2H graphite (C), under biaxial strain of +0.5% in the (0001) plane / r²SCAN+rVV10 / strain component in the direction normal to (0001): 0.120 %
ilmenite-type MgSnO3 (#148), under biaxial strain of -1% in the (0001) plane / WC / electron effective mass: 0.27 m_e
GaAl2BN4 (P1) / HSE06@PBE (remark: doubtful: the cells may differ in a second way, such as a distortion that only some of them made, so their differences needn't come from the stated change) / calculated band gap E_g: 3.27 eV
fluorite CaF2, under biaxial strain of -2.4% in the (001) plane / LDA / calculated band gap E_g: 7.14 eV [experiment: unstrained CaF2 (Fm-3m): band gap = 12.6 eV]
titanium oxide TiO2 (#225), with the lattice vectors of ZrO2 / WC / electron effective mass: 0.88 m_e [experiment: unstrained TiO2 (anatase, I41/amd): electron mass = 1 m_e (single crystal)]
perovskite-type RbNbO3 (#38) / SevenNet-l3i5 (machine-learned potential) (remark: without LO-TO splitting) / ω_max(Γ): 640 cm^-1
yttrium scandium indium nitride YSc3In3N7 (#107), +5.4% shear, axes [110] and [001] / PBE (remark: doubtful: the gap is so narrow that the bands may be inverted) / electron effective mass: 0.26 m_e
cubic ZrO2 / r²SCAN / calculated minimum direct band gap: 4.289 eV [experiment: ZrO2 (monoclinic, P21/c): smallest direct gap = 5.3 eV (electron energy loss spectroscopy)]